Computed values

Formula & Space group & Case & Method & Electron effective mass [mₑ] & experimental value \\
\hline
CdGa2S4 & Fd-3m & -1.2% uniaxial strain along [001] & mBJ & 0.49 & unstrained CdGa2S4 (I-4): electron mass = 0.21 m_e (single crystal, along c, 10 K, analysis of measured exciton spectra) \\
Cu2TaNbO6 & R3 & at 6 GPa & DFT (PBE) & 0.55 & - \\